TeY (space group Fm-3m), at the lattice parameters of LaTe
functional: DFT (PBE)
average nearest-neighbor distance ⟨d_NN⟩: 3.244 Å
⟨d⟩ from the Y site to its 6 NNs: 3.244 Å

GeZrO4 (space group Cmmm), +1% uniaxial strain along [010]
functional: PBE0@PBE
calculated bandgap: 4.0 eV

Nb2IrCo5 (space group Amm2)
functional: MACE-MPA-0 (machine-learned potential)
minimum optical phonon frequency ω_min at the Γ point (imaginary modes negative): 101.9 cm^-1

O8Si3Sn (space group P3), +3% equibiaxial strain in (0001), other strain components zero
functional: HSE06@PBE
calculated min. direct gap: 5.198 eV

InNbC2 (space group P63mc)
functional: PET-OMAD-S (machine-learned potential)
minimum optical phonon frequency ω_min at the Γ point (imaginary modes negative): 56.00 cm^-1

MoSe2, 2D sheet, biaxial strain ε_∥ = +2.25%
functional: DFT (PBEsol)
calculated bandgap: 1.4 eV

zincblende GaN, +3% equibiaxial strain in (001), other strain components zero
functional: r2SCAN meta-GGA
ε(0): 11
measured: unstrained GaN (zincblende, F-43m): static permittivity = 9.3

GaInTe2 (space group I222), uniaxial [100] strain of +1%
functional: DFT (PBE)
mean atomic volume: 31 Å^3/atom

AsInO4 (space group P3121)
functional: MACE-MPA-0 (machine-learned potential)
bulk elastic modulus: 19 GPa

AsCa3N (space group Pnma)
functional: PET-OMat-S (machine-learned potential)
mean atomic volume: 22 Å^3/atom
measured: volume = 21.54 Å³/atom (diffraction)

A15 Cr3Pt (space group Pm-3n), Pm-3n symmetry before relaxation
functional: DFT (PBEsol)
mean atomic volume: 12 Å^3/atom
measured: volume = 13.03 Å³/atom (diffraction)

Ba3GeO4 (space group Pm-3m)
functional: HSE06@PBE
remark: doubtful: differences from other cells or methods may come from unequal k-meshes, smearings or other settings
calculated bandgap: 2.3 eV

MoTe4W (space group P-6m2)
functional: DFT (PBEsol)
remark: doubtful: it includes the strain energy of another functional's geometry
formation energy per atom: -0.1 eV/atom

Sb2Ti3W3 (space group R32)
functional: DFT (PBEsol)
formation energy per atom: -0.2 eV/atom

In2NTe (space group R-3m)
functional: DFT (PBEsol)
calculated bandgap: 0.0 eV

BN2Sc (space group R3m)
functional: PET-OMAD-S (machine-learned potential)
formation energy per atom: -0.8 eV/atom

Al3Co2CuRu2 (space group P2/m), ε_biax = +3% in the (001) plane
functional: WC
DOS near E_F (about ±0.2 eV): 1.030 states/eV per atom

InAl3N4 (space group P3m1)
functional: SevenNet-l3i5 (machine-learned potential)
mean atomic volume: 12 Å^3/atom

AlIn2N3 (space group P-3m1)
functional: MACE-MPA-0 (machine-learned potential)
mean atomic volume: 11 Å^3/atom

Pb3Se2Te (space group Immm), uniaxial [010] strain of -1.6%
functional: PET-OMat-S (machine-learned potential)
strain energy E_s: 2.650 meV atom⁻¹
uniaxial stress (tension positive): -1.716 GPa

WTe2, sheet
functional: r2SCAN meta-GGA
electron affinity: 3.7 eV

AlInN3Sc (space group C2/c), C2 configuration, 71% heteroatomic pairs
functional: vdW-DF-C09
remark: doubtful: it includes the strain energy of another functional's geometry
formation energy per atom: -1.3 eV/atom

AgTe (space group P63mc)
functional: MACE-MPA-0 (machine-learned potential)
formation energy per atom: 0.0 eV/atom

YBCO (YBa2Cu3O7), +2% uniaxial strain along [100], other dimensions held
functional: DFT (PBEsol)
calculated bandgap: 0.0 eV

hcp Co (space group P63/mmc)
functional: DFT (PBE)
density ρ: 9.038 g/cm³
average nearest-neighbor distance ⟨d_NN⟩: 2.475 Å
a-axis lattice constant: 2.492 Å
c lattice constant: 4.027 Å
⟨d⟩ from the Co site to its 12 NNs: 2.483 Å
measured: density = 8.9 g/cm³ (hexagonal, 298 K), a = 2.51 Å (hcp, 298 K)

Nb3Si (space group Pm-3m)
functional: DFT (PBE)
mean atomic volume: 17 Å^3/atom
measured: volume = 18.79 Å³/atom (diffraction)

B3Ni4 (space group Pnma), ε_biax = +0.8% in the (010) plane
functional: DFT (PBEsol)
mean atomic volume: 8 Å^3/atom
measured: unstrained B3Ni4 (Pnma): volume = 8.36 Å³/atom (diffraction)

NbSi6W2 (space group C222), uniaxial [100] strain of +3%
functional: DFT (PBEsol)
calculated bandgap: 0.0 eV

LiS2Sb (space group P-3m1)
functional: rSCAN
hole conductivity effective mass (directional harmonic mean): 0.680 mₑ

BeCo2O4 (space group Fd-3m)
functional: r2SCAN meta-GGA
maximum spin magnetic moment on a single atom: 0.000 μB

Cd5S4Se (space group I-4m2)
functional: DFT (PBE)
remark: doubtful: it includes the strain energy of another functional's geometry
formation energy per atom: -0.6 eV/atom

CoIr (space group P4/nmm), P4/nmm configuration, 50% heteroatomic pairs
functional: PW91
remark: doubtful: it includes the strain energy of another functional's geometry
total energy minus that of the P4/nmm configuration in which 17% of pairs are unlike: -1.262 meV atom⁻¹